Within DFT-r2SCAN, tetragonal BiInO₂S (space group P4mm) is found to have an average volume per atom of 18 Å³ per atom.

BaAu2Bi2 (space group P21/m) was studied in PET-OMat-S (machine-learned potential), where its average volume per atom equals 30 Å³ per atom.

Ga2BiSb (space group P-4m2) was studied in DFT (LDA), where its average volume per atom equals 29 Å³ per atom.

orthorhombic Sc₂HfN (space group Immm) was studied in DFT-HSE06, where its average volume per atom equals 18 Å³ per atom.

Within SCAN+rVV10, wurtzite BeTe is found to have an average volume per atom of 22 Å³ per atom.

monoclinic AgNCO (space group P2₁/m) was studied in r²SCAN+D3(BJ), where its average volume per atom equals 14 Å³ per atom. In the lab, it shows a volume of 14.89 Å³/atom (diffraction).

Within DFT-PBEsol, rhombohedral Ag₂NiO₂ (space group R-3m) is found to have an average volume per atom of 12 Å³ per atom. As measured, it has a volume of 11.82 Å³/atom (diffraction).

Within mBEEF, orthorhombic Ta₃Ru (space group Cmcm) is found to have an average volume per atom of 16 Å³ per atom.

Within MACE-MPA-0 (machine-learned potential), trigonal ordered Al₀.₅In₀.₅P₀.₇₅As₀.₂₅ (space group P3m1) is found to have an average volume per atom of 24 Å³ per atom.

wurtzite ZnSe was studied in DFT-PBEsol, where its average volume per atom equals 22 Å³ per atom. Experiment gives it a volume of 22.39 Å³/atom (diffraction).

Within MACE-MPA-0 (machine-learned potential), monoclinic ScNbO₄ (space group C2/m) (+0.8% (001) biaxial strain) is found to have an average volume per atom of 14 Å³ per atom.

Within HSE06+D3(BJ), orthorhombic TiS₃ (space group Cmcm) (+1.5% (010) biaxial strain) is found to have an average volume per atom of 18 Å³ per atom. As measured, unstrained TiS3 (P21/m) has a volume of 18.12 Å³/atom (293 K, diffraction).

Within EAM (force field), orthorhombic PdAu₃ (space group Pmm2) is found to have an average volume per atom of 16 Å³ per atom.

Within PET-OMat-S (machine-learned potential), rhombohedral W₃Fe (space group R-3m) is found to have an average volume per atom of 15 Å³ per atom.

orthorhombic ordered In₀.₂₅Ga₀.₅Al₀.₂₅As (space group Pmm2) (-0.8% (001) biaxial strain) was studied in DFT-r2SCAN, where its average volume per atom equals 24 Å³ per atom.

Within DFT-r2SCAN, orthorhombic Ru₃Sn₂Si (space group Cmmm) is found to have an average volume per atom of 15 Å³ per atom.

Si (space group Ia-3) (at 8 GPa) was studied in SG4, where its average volume per atom equals 16 Å³ per atom. Experimentally, Si (Ia-3) at ambient pressure has a volume of 18.26 Å³/atom (diffraction).

orthorhombic ordered AlP₀.₂₅As₀.₂₅Sb₀.₅ (space group Pmm2) was studied in DFT-r2SCAN, where its average volume per atom equals 25 Å³ per atom.

Within DFT-PBEsol, orthorhombic FrPdH₂ (space group Cmcm) is found to have an average volume per atom of 22 Å³ per atom.

Within DFT-r2SCAN, GaAl4N5 (space group R3m) is found to have an average volume per atom of 11 Å³ per atom.

Within PBEsol+D3(BJ), Ga2CS (space group I-42d) is found to have an average volume per atom of 16 Å³ per atom.

Within r²SCAN+rVV10, rhombohedral MnS₂ (space group R-3m) is found to have an average volume per atom of 19 Å³ per atom. When MnS2 (Pa-3) is measured, the volume is 18.76 Å³/atom (diffraction).

CuZn2GaTe4 (space group I-42m) (-1.6% biaxial strain in the (100) plane) was studied in Hartree-Fock, where its average volume per atom equals 31 Å³ per atom.

Ag3InGa2O6 (space group C2/m) was studied in DFT (LDA), where its average volume per atom equals 12 Å³ per atom.